Computed values

r2SCAN+D4 predicts that phenakite (Be2O4Si) has a static k value of 6. Measurements on it find a static permittivity of 6.22.
PBEsol gives perovskite F3KZn [Pm-3m, cubic] a static k value of 10. In the lab, it shows a static permittivity of 8.6 (single crystal, infrared reflectivity at room temperature).
r2SCAN0 predicts that NbO4Sb [Pna21, orthorhombic] has a static k value of 57.
PBE+D3 predicts that Al2BeO4 [Pnma, orthorhombic] has a static k value of 9. As measured, Al2BeO4 (Pnma) has a static permittivity of 8.93 (chrysoberyl).
PBEsol gives zinc-blende GaAs [F-43m] a static k value of 16. As measured, it has a static permittivity of 13 (300 K).
r2SCAN predicts that beta-GaLiO2 has a static k value of 7. In experiments on it, the static permittivity is 8.5 (for longitudinal-wave transducer element).
PBE0 gives BaCuB2O5 [C2] a static k value of 8. In the lab, it shows a static permittivity of 7.3 (ceramic, microwave frequency).
PBE+D3 predicts that α-SeSn has a static k value of 54. Measurements on SeSn (Pnma) find a static permittivity of 45 (orthorhombic, distorted NaCl).
BLYP gives wurtzite AlN [P63mc, hexagonal] a static k value of 9. In the lab, it shows a static permittivity of 8.9.
PBEsol+U gives BaEu2O5Zn [Pnma, orthorhombic] (remark: on the crystal relaxed again in that, with a U of 8.8 eV on Eu) a static k value of 24. In the lab, it shows a static permittivity of 18.1 (ceramic, microwave frequency).
PBE+D3 gives double perovskite Ca2InNbO6 a static k value of 29. In experiments on Ca(In0.5Nb0.5)O3 (alloy, perovskite), the static permittivity is 30 (ceramic, microwave frequency).
PBEsol gives diamond cubic Si [Fd-3m, cubic] a static k value of 13. In experiments on Si (Fd-3m), the static permittivity is 11.7 (300 K).
RPBE predicts that double perovskite NbO6Sr2Y has a static k value of 46. As measured, it has a static permittivity of 32 (ceramic, microwave frequency).
r2SCAN0 gives rock salt FLi a static k value of 8. Measurements on FLi (Fm-3m) find a static permittivity of 9 (298 K, dc).
r2SCAN+U+rVV10, with HSE06's ε∞ predicts that CdCl2-type NiCl2 [R-3m] (remark: with the DFT code's ε∞) has a static k value of 5.
r2SCAN0 predicts that cubic BaO3Sn [Pm-3m, cubic] has a static k value of 16. Experiment gives BaO3Sn (Pm-3m) a static permittivity of 18 (cubic perovskite).